First-principles data

Formula  Symmetry  System  Functional  Remark  Result  lab value
monoclinic Al3CoY2  Cm  -  PET-OMat-S (machine-learned potential)  -  formation enthalpy -0.4 eV atom⁻¹  -
tetragonal Ag3LiY2Ba2  I4mm  -1.5% uniaxial strain along [001]  DFT (PBEsol)  -  average volume per atom 27 Å³ per atom  -
monoclinic Zn2Ge2P3Sb  C2  -3.6% uniaxial strain along [010], other dimensions held  DD-r²SCANH  -  calculated energy band gap 1.3 eV  -
orthorhombic Pb3O4 (lead(II,IV) oxide)  Pbam  -0.75% biaxial strain in the (100) plane  DFT (LDA)  -  calculated energy band gap 0.7 eV  unstrained Pb3O4 (P42/mbc): band gap = 2.1 eV (diffuse reflectance spectroscopy)
trigonal MgBaO2  P3121  -  PBEsol0  -  calculated energy band gap 5.5 eV  -
Rb2NaRhI4Br2  C2/m  at 1 GPa  PET-OMat-S (machine-learned potential)  -  average volume per atom 36 Å³ per atom  -
AgAlTe2  P-4m2  -  DFT (PBEsol)  -  average volume per atom 30 Å³ per atom  AgAlTe2 (I-42d): volume = 29.31 Å³/atom (diffraction)
rhombohedral AuCs4RbP2  R-3m  -  DFT (LDA)  -  conduction-band effective mass 0.46 m0  -
L21 AlCo2Mn  -  -0.8% biaxial strain in the (001) plane  hybrid DFT (HSE06)  doubtful; without LO-TO splitting  highest phonon wavenumber at q = 0 (without LO–TO splitting) 295 1/cm  -
triclinic Tl2SeSO5  P1  on the lattice of Cs2SeSO5  GW (G₀W₀@HSE06)  -  calculated energy band gap 6.0 eV  -
Heusler NbCo2Al  Fm-3m  -0.8% biaxial strain in the (001) plane  hybrid DFT (HSE06)  -  calculated energy band gap 0.0 eV  -
tetragonal WGe2 (tungsten digermanide)  I4/mmm  -  DFT (r2SCAN)  -  average volume per atom 15 Å³ per atom  -
trigonal Zn3CdMg2Se6  P3m1  -  hybrid DFT (HSE06)  -  formation enthalpy -0.8 eV atom⁻¹  -
Ga4AlP3As2  R3m  +3% biaxial strain in the (10-10) plane, other dimensions held  DFT (PBEsol)  doubtful  static dielectric constant 14  -
PdNiSi2  Cm  -  MACE-MPA-0 (machine-learned potential)  -  average volume per atom 13 Å³ per atom  -
Li3TaO4  C2/m  +1% biaxial strain in the (001) plane  DFT (r2SCAN)  -  softest optical mode frequency at q = 0 (negative if unstable) 84.71 1/cm; ⟨ε_∞⟩ 3.698; isotropically averaged refractive index n(λ → ∞) 1.923  -
ottemannite (Sn2S3)  Pnma  +1% uniaxial strain along [010]  DFT (PBEsol)  -  calculated energy band gap 0.4 eV  unstrained Sn2S3 (Pnma): band gap = 1.09 eV
hexagonal NiRu2Mo  P-6m2  at 1.5 GPa  DFT (r2SCAN)  -  ab-plane electron-phonon resistivity at room temperature 25.87 micro-ohm cm; c-axis resistivity due to electron-phonon scattering at room temperature 35.49 micro-ohm cm; e-ph coupling constant 0.868; electronic MFP λ_e (T = 300 K) 2.364 nm  -
trigonal Zn4Mg2S5Se  P3m1  -  evGW0@r²SCAN  -  calculated energy band gap 3.4 eV  -
orthorhombic AuLaOS  Cmme  -  HISS+SOC  -  calculated E_g^dir 1.772 eV  -
orthorhombic Mo2WTaN4  Amm2  -  TPSS  -  density of states within about 0.2 eV of the Fermi energy 0.429 states/eV per atom  -
monoclinic Al2Ag2SSe3  C2  +2.4% uniaxial strain along [100]  DFT (r2SCAN)  -  softest optical mode frequency at q = 0 (negative if unstable) 29.01 1/cm; ⟨ε_∞⟩ 5.903; isotropically averaged refractive index n(λ → ∞) 2.430  -
monoclinic CdZn3Pb2O6  C2  -  hybrid DFT (HSE06)  -  mass density 8.488 g cm⁻³; average distance from each atom to its closest neighbor 2.116 Å; cell length a 5.481 Å; unit cell dimension b 10.96 Å; c-axis length 5.486 Å; angle between the a and c axes of the conventional cell 103.5 °  -
trigonal La2CaTe3  P-3m1  -  hybrid DFT (HSE06)  -  calculated energy band gap 0.0 eV  -
triclinic GaLuRb2Br5Cl  P1  -  DFT (PBEsol)  -  ⟨ε_∞⟩ 3.619; isotropically averaged refractive index n(λ → ∞) 1.902  -
NaCuHgSnSe4  I-4  -  SCAN0  -  calculated E_g^dir 1.533 eV  -
monoclinic BiLaSc2O6  Cc  -  DFT (r2SCAN)  -  transverse sound velocity v_t of the polycrystalline aggregate 3.207 km/s; θ_D from the mean sound velocity 444.3 K  -
trigonal Zr2VS3Se3  P3m1  -  HISS  -  magnetic moment per atom 0.1 μB/atom  -
cubic CrNb3C4  Pm-3m  -1% biaxial strain in the (001) plane  hybrid DFT (HSE06)  -  softest optical mode frequency at q = 0 (negative if unstable) 203.2 1/cm  -
monoclinic MoTi4  C2/m  -  SOGGA  -  average volume per atom 16 Å³ per atom  -
orthorhombic V3Ta2  Fmmm  -  DFT (PBEsol)  -  average volume per atom 15 Å³ per atom  -
tetragonal CuZrTi4  P4/mmm  -  SevenNet-l3i5 (machine-learned potential)  doubtful: it relaxed to a cell whose proportions differ from the given one's by over 8%  compression modulus 109 GPa  -